ordered Ta0.5Nb0.5C [P-6m2, no. 187]; DFT-r2SCAN; density of states within about 0.2 eV of the Fermi level: 0.771 states/eV per atom; mean Fermi velocity: 3.512 10⁵ m/s
half-Heusler TiCoSb; DFT-PBEsol; static permittivity: 31
Mg2HgSeTe2 [P3m1, no. 156]; HSEsol; calculated smallest direct gap: 1.331 eV
Mn5GeSi2 [Amm2, no. 38]; DFT-PBE; lattice constant a: 4.849 Å; lattice constant b: 12.05 Å; lattice constant c: 6.996 Å
ordered Hg0.25Zn0.75S [Cm, no. 8]; mBJ; hole mass (harmonic mean over directions): 0.687 m_e
defect chalcopyrite CdGa2S4; DFT-PBE (remark: without LO-TO splitting); top optical phonon: 341 cm⁻¹ [measured: highest zone-centre phonon = 367 cm⁻¹ (infrared reflectivity)]
Li5NCl2 [R-3m, no. 166], +1.5% uniaxial strain parallel to [1-100]; DFT-HSE06; calculated smallest direct gap: 3.160 eV
ordered In0.5Ga0.25Al0.25Sb [P-42m, no. 111]; AM05; elastic constant C44: 30.44 GPa; Poisson's ratio (Hill average): 0.252; Vickers hardness (empirical estimate): 3.633 GPa; longitudinal speed of sound in a polycrystal: 3.724 km/s; transverse speed of sound in a polycrystal: 2.145 km/s; elastic Debye temperature: 222.7 K